First-principles data

CdSc2S4 in I-4 by SCAN → formation energy -1.56 eV per atom
InGaAs2 in P3m1, -0.5% biaxial strain parallel to (0001) by revTPSS → energy relative to the unstrained cell 0.585 meV/atom, mean in-plane stress, positive in tension -0.634 GPa
tetragonal HfO2 by GW (G0W0@PBE) → calculated smallest direct gap 6.210 eV; vs expt.: HfO2 (phase not stated): smallest direct gap 5.9 eV
RuNbO4 in Cmmm, at 15 GPa by BLYP (remark: doubtful) → largest spin moment on one atom 0.001 μB
BaTiO3 in Amm2 by DFT-PBEsol → volume 12.8 Å³ per atom; vs expt.: volume 12.85 Å³/atom (diffraction)
Ga3AlN4 in P3m1, +1% biaxial strain parallel to (0001) by GFN1-xTB (tight binding) → energy relative to the unstrained cell 1.675 meV/atom, mean in-plane stress, positive in tension 2.045 GPa
VPtTe4 in P2/m, -3% biaxial strain parallel to (100) by PBE+D3(BJ) → magnetic moment 0.27 μB per atom
Sb4Bi3Br3 in C2/m by PET-OMAD-S (machine-learned potential) (remark: doubtful: it relaxed to a cell whose proportions differ from the given one's by over 8%) → volume 31.6 Å³ per atom
H4NF in P63mc, -0.5% biaxial strain parallel to (0001) by DFT (LDA) → strain normal to the (0001) plane 0.667 %
Cu3In2GaO6 in C2/m by DFT-PBE → electron effective mass 0.48 electron masses
WMoS2Se2, sheet, +1.6% biaxial strain in its plane by DFT-PBE → electron affinity 4.11 eV
Hf3ZrN4 in Cmmm by r²SCAN+D3(BJ)-ATM → volume 11.6 Å³ per atom